First-principles data

HfZr in No. 166, (10$\bar{1}$0) surface, 6.4 Å film; PBEsol; calculated band gap 0.00 eV
KAg$_{2}$AsO$_{4}$ in No. 121, (100) surface, 14.7 Å film; r²SCAN; calculated smallest direct gap 0.920 eV
magnesium metasilicate, slab model of the (100) surface, about 10 Å thick (on the ordered crystal's own axes), with Ti for the outermost Si; vdW-DF2; electron affinity (EA) 4.00 eV
GaAlN2 in P3m1, neutral Al interstitial, 36-atom cell; PBE0@PBE (remark: doubtful); calculated widest DOS gap near the Fermi level E$_{F}$ 1.734 eV
hafnium(IV) carbide in No. 186, $\mathrm{N_{C}}$ (site 2 of 2), 1 in 16; PBE; ΔE$_{sub}$ -2.35 eV
β-moly disilicide in No. 180, (0001) surface, 6.6 Å film; PET-OMat-S (machine-learned potential); surface energy σ 1.80 J/m2
cubic sodium tetraselenoantimonate, (001) surface, 7.4 Å film; r2SCAN+D4; calculated smallest direct gap 1.971 eV
orthorhombic PdS2 in Pbca, sheet, 2 layers; rev-vdW-DF2; calculated band gap 0.67 eV; vs observed: bulk PdS2 (Pbca): band gap = 0.7 eV
RbAu4In6 in P-6m2, Cu substituting for Au (9-fold site), 12.5% Cu; PBEsol; electronic density of states near the Fermi level (within about 0.4 eV) 0.330 states/eV per atom
In$_{2}$AlGaS$_{6}$ in No. 146; PBE (remark: doubtful: it includes the strain energy of another functional's geometry); formation energy referenced to the R3c phases of InGaS$_{3}$ and InAlS$_{3}$ 1.100 meV/atom
W$_{3}$MoO$_{12}$ in No. 99; HSE06; calculated widest DOS gap near the Fermi level E$_{F}$ 1.071 eV; calculated gap between the highest occupied and lowest unoccupied levels 1.071 eV
Mn$_{2}$ZnAl in No. 123, (110) surface, 7.7 Å film; revPBE (remark: doubtful: it includes the strain energy of another functional's geometry); surface energy σ 1.85 J/m2
Ga2ScN3 in Cm; r2SCAN+D3(BJ); low-frequency dielectric constant 11.3
MgSnCdZnO$_{4}$ in No. 47; PBEsol; theoretical density 6.468 g cm⁻³; average nearest-neighbor distance 2.307 angstrom; lattice parameter along the a axis 4.614 angstrom; unit-cell parameter b 4.623 angstrom; c lattice constant 4.632 angstrom; mean interatomic distance between magnesium and its 6 nearest neighbouring atoms 2.311 angstrom
SnSi3C4 in P-43m; PBEsol; calculated widest DOS gap near the Fermi level E$_{F}$ 1.685 eV; calculated gap between the highest occupied and lowest unoccupied levels 1.685 eV
GaAlSiO$_{5}$ in No. 7; PBE; electron effective mass m* 0.40 mₑ